Simulation summary

| formula | space group | functional | density of states within about 0.4 eV of the Fermi level [states/eV per atom] | spin polarisation near the Fermi level [%] | largest spin moment on one atom [μB] | expt. |
|---|---|---|---|---|---|---|
| Sr2CuMnO3Se | P4/nmm, tetragonal | r2SCAN | 0.210 | 63.43 | 3.681 | ordered moment = 3.76 μB (for Mn, neutron powder diffraction) |